We ran RS-DDH on BaLaAgS3 (barium lanthanum silver sulfide) (Cmcm) and found that its theoretical widest gap in the density of states around E_F is 3.038 eV and its theoretical gap between the highest occupied and lowest unoccupied levels is 3.038 eV.

When germanium disulphide (GeS2) (I-42d) is calculated with GW (G₀W₀@r2SCAN), the theoretical widest gap in the density of states around E_F is 4.315 eV and the theoretical gap between the highest occupied and lowest unoccupied levels is 4.315 eV. Experiment gives GeS2 (amorphous) an optical gap of 3.07 eV (298 K, Tauc gap).

When MgCd2SnO4 (magnesium cadmium tin oxide) (Amm2) is calculated with DSH (remark: doubtful: a label or description may not fit the structure that was computed), the theoretical widest gap in the density of states around E_F is 1.542 eV.

When a S-for-F substitution (3-fold site) in β2-Na2ThF6 (site fraction 1/18) is calculated with PBEsol, the theoretical widest gap in the density of states around E_F is 3.734 eV and the theoretical gap between the highest occupied and lowest unoccupied levels is 0.475 eV.

We ran GW (G₀W₀@r2SCAN) on a B-for-C substitution (site 2 of 4) in NaTCM (NaC4N3) (P-1) (3.12% B doping) and found that its theoretical widest gap in the density of states around E_F is 4.160 eV and its theoretical gap between the highest occupied and lowest unoccupied levels is 2.679 eV.

We ran r2SCAN+rVV10 on a Nb-for-Hf substitution (site 1 of 2) in HfSnS4 (hafnium tin sulfide) (P3m1) (site fraction 1/6) and found that its theoretical widest gap in the density of states around E_F is 0.770 eV and its theoretical gap between the highest occupied and lowest unoccupied levels is 0.000 eV.

We ran HSE06+D3(BJ) on a neutral Br monovacancy in ScPoBr (Pmmn) (calculated in a cell of 24 atoms) and found that its theoretical widest gap in the density of states around E_F is 0.873 eV and its theoretical gap between the highest occupied and lowest unoccupied levels is 0.000 eV.

We ran r2SCAN on an In-for-Ge substitution (site 1 of 6) in ordered Sn0.2Ge0.6Si0.2 (Cm) (site fraction 1/18) and found that its theoretical widest gap in the density of states around E_F is 0.262 eV and its theoretical gap between the highest occupied and lowest unoccupied levels is 0.000 eV.

We ran r2SCANh on ordered GaTe0.5Se0.5 (P-1) and found that its theoretical widest gap in the density of states around E_F is 1.104 eV and its theoretical gap between the highest occupied and lowest unoccupied levels is 1.104 eV. Experimentally, GaTe0.5Se0.5 (alloy, monoclinic, C2/m) has a band gap of 1.8 eV (nanostructure, photoluminescence).

When a neutral H interstitial in Zn6S5Se (Cm) (calculated in a cell of 36 atoms) is calculated with HSE06, the theoretical widest gap in the density of states around E_F is 1.367 eV, the theoretical gap between the highest occupied and lowest unoccupied levels is 1.066 eV, the cell spin magnetic moment is 1 μB and the maximum local spin moment is 0.155 μB.

When a H-for-O substitution (site 3 of 3) in thortveitite (scandium pyrosilicate) (C2/m) (site fraction 1/21) is calculated with HISS, the theoretical widest gap in the density of states around E_F is 5.835 eV, the theoretical gap between the highest occupied and lowest unoccupied levels is 1.614 eV, the cell spin magnetic moment is 1 μB and the maximum local spin moment is 0.591 μB.

We ran DD-RSH-CAM on a N-for-O substitution (site 7 of 8) in LaCuW2O8 (lanthanum copper tungsten oxide) (P-1) (site fraction 1/16) (remark: doubtful) and found that its theoretical widest gap in the density of states around E_F is 3.819 eV.

When a Ge-for-Sn substitution in MgTl2SnS4 (magnesium thallium tin sulfide) (I-42m) (site fraction 1/4) is calculated with DD-r2SCANH, the theoretical widest gap in the density of states around E_F is 1.935 eV and the theoretical gap between the highest occupied and lowest unoccupied levels is 1.935 eV.

We ran HSEsol on a neutral Nb monovacancy in NbSeBr3 (P2/c) (calculated in a cell of 40 atoms) and found that its theoretical widest gap in the density of states around E_F is 1.010 eV, its theoretical gap between the highest occupied and lowest unoccupied levels is 1.010 eV, its cell spin magnetic moment is 1 μB and its maximum local spin moment is 0.377 μB.

When Bi at a substitutional site (site 2 of 4) in tellurium (Te) (P212121) (site fraction 1/32) is calculated with HSE06, the theoretical widest gap in the density of states around E_F is 0.885 eV and the theoretical gap between the highest occupied and lowest unoccupied levels is 0.000 eV. When undoped Te (P3121) is measured, the band gap is 0.33 eV.

When a neutral Cd monovacancy in Rb2Cd2SSe2 (C2/m) (calculated in a cell of 28 atoms) is calculated with DD-RSH-CAM (remark: doubtful: the moment doesn't fit the electron count, so bands are partly filled on this k-mesh), the theoretical widest gap in the density of states around E_F is 1.660 eV, the theoretical gap between the highest occupied and lowest unoccupied levels is 0.000 eV, the cell spin magnetic moment is 1 μB and the maximum local spin moment is 0.504 μB.

When a neutral As-on-Sb antisite in GaAl4As3Sb2 (I-4m2) (30-atom cell) is calculated with HSE06, the theoretical widest gap in the density of states around E_F is 1.576 eV and the theoretical gap between the highest occupied and lowest unoccupied levels is 1.576 eV.

When Sr2LaInTe4 (P2/m) is calculated with r2SCAN-L, the theoretical widest gap in the density of states around E_F is 0.332 eV and the theoretical gap between the highest occupied and lowest unoccupied levels is 0.332 eV.

We ran r2SCAN+rVV10 on trigonal GST147 and found that its theoretical widest gap in the density of states around E_F is 0.334 eV and its theoretical gap between the highest occupied and lowest unoccupied levels is 0.334 eV. Measurements on GeSb4Te7 (amorphous) find an optical gap of 0.5 eV (film, optical transmission).

When a Rh-for-In substitution in corundum-type diindium trioxide (R-3c) (site fraction 1/12) is calculated with PBEsol, the theoretical widest gap in the density of states around E_F is 0.944 eV and the theoretical gap between the highest occupied and lowest unoccupied levels is 0.000 eV. Measurements on undoped In2O3 (corundum (α), R-3c) find an optical gap of 3.7 eV.

We ran MS-B86bl on a Mg-for-Cu substitution in CuBiSe2 (copper bismuth selenide) (Pnma) (12.5% Mg doping) and found that its theoretical widest gap in the density of states around E_F is 0.221 eV and its theoretical gap between the highest occupied and lowest unoccupied levels is 0.000 eV.

When a Si-for-N substitution (next to 3 In and 1 Sc) in Sc2In3AlN6 (scandium indium aluminum nitride) (P31m) (site fraction 1/18) is calculated with HSE06, the theoretical widest gap in the density of states around E_F is 0.732 eV, the theoretical gap between the highest occupied and lowest unoccupied levels is 0.000 eV, the cell spin magnetic moment is 1 μB and the maximum local spin moment is 0.187 μB.

We ran r2SCAN on a Pb-for-Tl substitution in RbTlCdSe2 (rubidium thallium cadmium selenide) (C2/m) (16.7% Pb doping) and found that its theoretical widest gap in the density of states around E_F is 1.357 eV and its theoretical gap between the highest occupied and lowest unoccupied levels is 0.000 eV.

We ran r2SCAN+rVV10 on a neutral He interstitial in K2FeO6I (Fm-3m) (calculated in a cell of 40 atoms) (remark: not the ground state) and found that its theoretical widest gap in the density of states around E_F is 0.574 eV and its theoretical gap between the highest occupied and lowest unoccupied levels is 0.574 eV.